First-principles data

CsSmZnTe₃ in Cmcm, #63
functional: HSE06+D3
mean atomic volume: 34.5 A^3/atom
observed: volume 36.31 Å³/atom (153 K, diffraction)

Sr₂Zn₃As₂O₂ in I4/mmm, #139
functional: r2SCAN+rVV10
mean atomic volume: 17.3 A^3/atom

Ra₃Bi₂O in Cmcm, #63
functional: r2SCAN+rVV10
mean atomic volume: 38.2 A^3/atom

ordered Mg₀.₅Cd₀.₅Br₂ in C2/m, #12
functional: HSE06
mean atomic volume: 32.8 A^3/atom

BaMg₃O₄ in Pm3̄m, #221
functional: r²SCAN
mean atomic volume: 13.6 A^3/atom

Sr₁₁Cu₁₂MgSc₁₂Se₃₆ in Imm2, #44
functional: r²SCAN
mean atomic volume: 22.6 A^3/atom

anti-Ruddlesden–Popper Ca₄Bi₂O
functional: r2SCAN+rVV10
mean atomic volume: 26.1 A^3/atom

Al₂SeO₆ in P4₂/mnm, #136
functional: r2SCAN+rVV10
mean atomic volume: 8.8 A^3/atom

Cs₂NaSb in P6₃/mmc, #194
functional: r2SCAN+rVV10
mean atomic volume: 44.4 A^3/atom

CdZn₂Se₃ in Cc, #9
functional: r²SCAN
mean atomic volume: 24.6 A^3/atom

CuNbS₂ in P6₃/mmc, #194
functional: r²SCAN
mean atomic volume: 18.0 A^3/atom

Cr₅Se₈ in C2/m, #12
functional: optB88-vdW
mean atomic volume: 19.8 A^3/atom

KLaTiO4 in P4/nmm
functional: r2SCAN+rVV10
mean atomic volume: 14.0 A^3/atom
observed: volume 14.20 Å³/atom (298 K, diffraction)

BaPb₃O₄ in P3̄m1, #164
functional: r2SCAN+rVV10
mean atomic volume: 24.1 A^3/atom

Zr₂Ni₂GaSb in I4̄2d, #122
functional: r²SCAN
mean atomic volume: 18.0 A^3/atom

Co₈InB₁₅O₃₂ in P1, #1
functional: r2SCAN+U
mean atomic volume: 8.2 A^3/atom